Computed values

According to DFT-HSE06, rhombohedral CaCsI3 (R-3c) has a calculated largest energy gap near the Fermi level of 4.893 eV and a calculated energy gap between occupied and unoccupied states of 4.893 eV.
According to DFT-r2SCAN, a Te_Se center in orthorhombic Cd3MgS2Se2 (Amm2) (on 1 of 8 sublattice sites) has a calculated largest energy gap near the Fermi level of 1.486 eV and a calculated energy gap between occupied and unoccupied states of 1.486 eV.
At the GW (G0W0 from r²SCAN) level, a neutral In vacancy in ScIn2AlN4 (Amm2) (32-atom cell) shows a calculated largest energy gap near the Fermi level of 0.870 eV and a calculated energy gap between occupied and unoccupied states of 0.870 eV.
According to PBEsol+D3, GaBP2 (Pmc21) has a calculated largest energy gap near the Fermi level of 0.204 eV and a calculated energy gap between occupied and unoccupied states of 0.204 eV.
According to M06-2X, tetragonal Ag3Hg2In3Te8 (P-4) has a calculated largest energy gap near the Fermi level of 3.024 eV and a calculated energy gap between occupied and unoccupied states of 3.024 eV.
At the CAM-B3LYP level, an Ag_Cd center in trigonal Cd2CsKSb2 (P-3m1) (on 1 of 8 sublattice sites) (remark: doubtful: a missing or small moment may come from starting with too little spin, or none) shows a calculated largest energy gap near the Fermi level of 1.363 eV, a calculated energy gap between occupied and unoccupied states of 0.000 eV, a total magnetization of the cell of 0.000 Bohr magnetons and a maximum local spin moment of 0.000 Bohr magnetons.
According to PBE0, a N_P center (site 1 of 2) in monoclinic AlGaPSb (Pm) (on 1 of 8 sublattice sites) (remark: doubtful) has a calculated largest energy gap near the Fermi level of 1.230 eV and a calculated energy gap between occupied and unoccupied states of 1.230 eV.
At the DFT-PBEsol level, a V_Sb× center in orthorhombic Cs2Sb2Ti (Ibam) (30 atoms/cell) (remark: doubtful) shows a calculated largest energy gap near the Fermi level of 0.206 eV.
At the LMBJ level, a Ga_Zn center in cubic BeS4Zn3 (P-43m) (on 1 of 12 sublattice sites) shows a calculated largest energy gap near the Fermi level of 2.884 eV and a calculated energy gap between occupied and unoccupied states of 0.469 eV.
Experiment gives undoped InSb (sphalerite, F-43m) a band gap of 0.18 eV (at Γ). According to DFT-HSE06, Gd substituting for In in zinc-blende InSb (F-43m) (12.5% Gd) has a calculated largest energy gap near the Fermi level of 0.564 eV, a calculated energy gap between occupied and unoccupied states of 0.564 eV, a total magnetization of the cell of 7 Bohr magnetons and a maximum local spin moment of 6.923 Bohr magnetons.
At the DFT-HSE06 level, perovskite YGaO3 (Pnma) shows a calculated largest energy gap near the Fermi level of 5.830 eV and a calculated energy gap between occupied and unoccupied states of 5.830 eV.
According to LAK, a S_O center (site 2 of 3) in trigonal Hf2O9Pb3Sn (P3m1) (on 1 of 18 sublattice sites) has a calculated largest energy gap near the Fermi level of 2.442 eV and a calculated energy gap between occupied and unoccupied states of 2.442 eV.
According to DFT-HSE06, a Si_Ga center (site 2 of 3) in tetragonal As3Ga2In (P-4m2) (on 1 of 8 sublattice sites) has a calculated largest energy gap near the Fermi level of 0.681 eV and a calculated energy gap between occupied and unoccupied states of 0.000 eV.
According to HSE12, a P_N center (site 1 of 3) in a sheet of B2C8CuN8 (on 1 of 8 sublattice sites) has a calculated largest energy gap near the Fermi level of 4.471 eV, a calculated energy gap between occupied and unoccupied states of 4.471 eV, a total magnetization of the cell of 1 Bohr magnetons and a maximum local spin moment of 0.835 Bohr magnetons.
According to DFT-r2SCAN, a neutral Pb-on-S antisite in Pb2STe (R-3m) (32-atom cell) has a calculated largest energy gap near the Fermi level of 0.264 eV and a calculated energy gap between occupied and unoccupied states of 0.000 eV.
According to N12-SX, a V_Mn× center in a sheet of MnS4Sn (36 atoms/cell) (remark: doubtful) has a calculated largest energy gap near the Fermi level of 0.647 eV and a calculated energy gap between occupied and unoccupied states of 0.647 eV.
Measurements on undoped Cu2ZnSnSe4 (tetragonal (kesterite or stannite), I-4) find a band gap of 0.95 eV (300 K, spectroscopic ellipsometry). According to DFT-HSE06, Sb substituting for Cu (site 1 of 2) in kesterite Cu2ZnSnSe4 (I-4) (1 in 8) has a calculated largest energy gap near the Fermi level of 0.388 eV and a calculated energy gap between occupied and unoccupied states of 0.000 eV.
As measured, undoped MgP2Si (I-42d) has a band gap of 2.2 eV. At the r²SCAN+SOC level, a Sb_P center in chalcopyrite MgP2Si (on 1 of 32 sublattice sites) shows a calculated largest energy gap near the Fermi level of 1.463 eV and a calculated energy gap between occupied and unoccupied states of 1.463 eV.
According to DFT-PBEsol, an atomically thin sheet of Al2Mg2S2Se3 has a calculated largest energy gap near the Fermi level of 1.572 eV and a calculated energy gap between occupied and unoccupied states of 1.572 eV.
According to DFT (LDA), monoclinic Al7As8Cd2GeS2 (Cm) (large pair separation) has a calculated largest energy gap near the Fermi level of 0.598 eV and a calculated energy gap between occupied and unoccupied states of 0.000 eV.
At the r²SCAN+rVV10 level, a V_O× center (4-fold site) in monoclinic KLaO6Ti2 (C2/m) (30 atoms/cell) shows a calculated largest energy gap near the Fermi level of 2.878 eV and a calculated energy gap between occupied and unoccupied states of 0.885 eV.
At the DFT-HSE06 level, trigonal Al5As5InP (P3m1) shows a calculated largest energy gap near the Fermi level of 1.726 eV and a calculated energy gap between occupied and unoccupied states of 1.726 eV.
At the DFT-HSE06 level, a Br_O center (site 1 of 2) in monoclinic B2NiO4 (C2/c) (12.5% Br substitution) (remark: not the ground state) shows a calculated largest energy gap near the Fermi level of 2.958 eV, a calculated energy gap between occupied and unoccupied states of 2.958 eV, a total magnetization of the cell of 3 Bohr magnetons and a maximum local spin moment of 1.436 Bohr magnetons.
At the DFT-HSE06 level, an As_Te center (next to 1 Cd, 2 Mg and 1 Zn) in monoclinic CdMgTe4Zn2 (Pm) (12.5% As substitution) shows a calculated largest energy gap near the Fermi level of 1.843 eV and a calculated energy gap between occupied and unoccupied states of 0.000 eV.